Li5ReO6 (P3112): calculated and measured properties

Volume
- experiment: 8.62 Å³/atom (diffraction)
- calculated, r2SCAN: 8.53 Å³/atom